LDA run on fcc silver (remark: doubtful) finished: DOS near E_F (about ±0.2 eV) = 0.257 states/eV per atom
PBEsol run on CdAl2S4 [I41/amd], P substituting for S, 1 in 16 finished: computed widest gap in the density of states around E_F = 1.819 eV, computed energy gap between occupied and unoccupied states = 0.000 eV; vs lab value: undoped CdAl2S4 (I-4): band gap 3.94 eV (single crystal, 85 K, transmittance and reflectance)
PBE run on L12 TaCo3(111) surface, 10.4 Å film finished: computed band-gap energy = 0.00 eV
r²SCAN+D3(BJ) run on AlGaAs2 [P4/mmm] finished: computed band-gap energy = 0.00 eV
PET-OMat-S (machine-learned potential) run on orthorhombic HfTiN(010) surface [Cmmm], 3.7 Å film finished: surface formation energy = 2.35 J/m2
PBEsol run on rhombohedral TaSiC2(11-20) surface [R3m], 9.6 Å film finished: WF = 4.07 eV
GW (G0W0@PBE) run on hexagonal lanthanum chloride (remark: doubtful) finished: computed band-gap energy = 8.69 eV; vs lab value: band gap 7.0 eV
LDA run on trigonal Mo2S3Se [P3m1], neutral Se-on-Mo antisite defect (Se_Mo) (next to 3 S and 3 Se), 24-atom cell, from the pure elements (remark: doubtful: it includes the strain energy of another functional's geometry) finished: ΔE_f = 5.81 eV
PBEsol run on tetragonal KMnBi [P4/nmm], neutral Mn vacancy (V_Mn), 24-atom cell, from the pure elements finished: ΔE_f = 0.34 eV
PBEsol run on orthorhombic WMo [Cmmm] finished: DOS near E_F (about ±0.2 eV) = 0.536 states/eV per atom, average Fermi velocity = 7.745 10⁵ m/s
PBE run on orthorhombic WMo2(001) surface [Fmmm], 20.0 Å film finished: DOS near E_F (about ±0.2 eV) = 0.712 states/eV per atom
PBEsol run on rhombohedral GaAlO3 [R32] finished: bulk modulus B = 232 GPa
PBEsol run on wurtzite gallium phosphide(11-20) surface, 3.8 Å film finished: mean nearest-neighbour distance = 2.281 angstrom, slab thickness between the outermost nuclei = 2.280 angstrom, closest atom–atom distance = 2.281 angstrom
HSE06@PBE run on SnSSe [P3m1], sheet, 2 layers finished: computed band-gap energy = 1.43 eV; vs lab value: SnSSe (alloy, P-3m1): band gap 1.59 eV (nanostructure, diffuse reflectance)
HSE06@PBE run on trigonal lanthanum oxyselenide(11-20) surface [P-3m1], 4.0 Å film finished: computed direct band gap = 3.724 eV
PBEsol run on orthorhombic TeSe3 [Cmmm] finished: computed band-gap energy = 0.00 eV
PBE run on rhombohedral MgIn2N2(11-20) surface [R-3m], 10.0 Å film finished: mean nearest-neighbour distance = 2.172 angstrom, slab thickness between the outermost nuclei = 8.698 angstrom, closest atom–atom distance = 2.099 angstrom
PBEsol run on Zn5SeTe4 [I-4], (100) surface, 4.7 Å film finished: IP = 5.53 eV
PBEsol run on cubic Cd4Te3S [P-43m] finished: enthalpy of formation = -0.42 eV atom⁻¹
PBEsol run on MgZn4O5 [R-3m], neutral Mg vacancy, 40-atom cell, from the pure elements finished: ΔE_f = 6.92 eV
RPBE run on rocksalt tantalum carbide(110) surface, 7.9 Å film finished: DOS near E_F (about ±0.2 eV) = 0.425 states/eV per atom
HSE06@PBE run on zincblende cadmium telluride(110) surface [F-43m], 14.0 Å film finished: computed direct band gap = 1.771 eV; vs lab value: bulk CdTe (zincblende, F-43m): band gap 1.49 eV (298 K, direct)
LDA run on CrB-type CaSi [Cmcm] (remark: doubtful: it includes the strain energy of another functional's geometry) finished: enthalpy of formation = -0.62 eV atom⁻¹; vs lab value: formation enthalpy -99.2 kJ/mol (give or take 0.023, at 298 K, from vapour pressures by Knudsen effusion)
PBE+D3(BJ) run on rhombohedral Ga2TeSe [R3m] finished: atomic volume = 27.2 Å3/atom
HSE03 run on C2Si [P3m1], (11-20) surface, 7.3 Å film finished: computed band-gap energy = 0.00 eV
MACE-MPA-0+D3(BJ) (machine-learned potential) run on InAlAs2 [P3m1] finished: enthalpy of formation = -0.27 eV atom⁻¹
PBEsol run on tungsten ditelluride, neutral Te vacancy (V_Te) in a sheet, 36-atom cell (remark: doubtful) finished: IP = 4.82 eV
PBE+D3(BJ) run on InGaSSe [R3m] finished: lattice parameter a = 3.803 angstrom, unit-cell edge length c = 24.01 angstrom, ρ_calc = 4.895 g/cc, mean nearest-neighbour distance = 2.512 angstrom, average interlayer spacing = 8.003 angstrom
PBE run on orthorhombic Al3P2As(100) surface [Pmn21], 9.9 Å film finished: mean nearest-neighbour distance = 2.374 angstrom, slab thickness between the outermost nuclei = 8.529 angstrom, closest atom–atom distance = 2.331 angstrom
r²SCAN+SOC run on W2MoGeSi5 [P1] finished: DOS near E_F (about ±0.4 eV) = 0.112 states/eV per atom
rev-vdW-DF2 run on GaAl2SbAs2 [P3m1], (11-20) surface, 4.2 Å film finished: IP = 5.51 eV
PBE+D3(BJ) run on trigonal WMoS3Se [P3m1], neutral Se vacancy (V_Se), 24-atom cell finished: average displacement of first-nearest-neighbor atoms away from the defect site = -0.044 angstrom, greatest distance moved by any host atom = 0.056 angstrom